{"formula": "Hf2Ti2VN5", "sg": "R-3m, #166", "xc": "PET-OMAD-S (machine-learned potential)", "energy of formation [eV per atom]": -1.76}
{"formula": "La2Ni8ZnGa", "sg": "P-6m2, #187", "xc": "r2SCAN meta-GGA", "energy of formation [eV per atom]": -0.33}
{"formula": "stannite-type copper iron tin selenide", "xc": "r2SCAN meta-GGA", "energy of formation [eV per atom]": -0.36, "experiment": "formation enthalpy = -254 kJ/mol (298.15 K, calorimetry of direct synthesis from the elements)"}
{"formula": "Cd2Zn4S3Te3", "sg": "Cm, #8", "xc": "r2SCAN+D3(BJ)-ATM", "remark": "doubtful: it includes the strain energy of another functional's geometry", "energy of formation [eV per atom]": -0.68}
{"formula": "tetradymite-type Sb2SeTe2", "xc": "PBE+D3(BJ)", "energy of formation [eV per atom]": -0.19}
{"formula": "ordered Sr0.5Ca0.5ZrO3", "sg": "Cmmm, #65", "xc": "MACE-MPA-0+D3(BJ) (machine-learned potential)", "energy of formation [eV per atom]": -3.44}
{"formula": "ordered PtGe0.125Si0.875", "sg": "Pm, #6", "xc": "SevenNet-l3i5 (machine-learned potential)", "energy of formation [eV per atom]": -0.66}
{"formula": "Nb2CoGaS2", "sg": "Pm", "xc": "PET-OMat-S (machine-learned potential)", "energy of formation [eV per atom]": -0.58}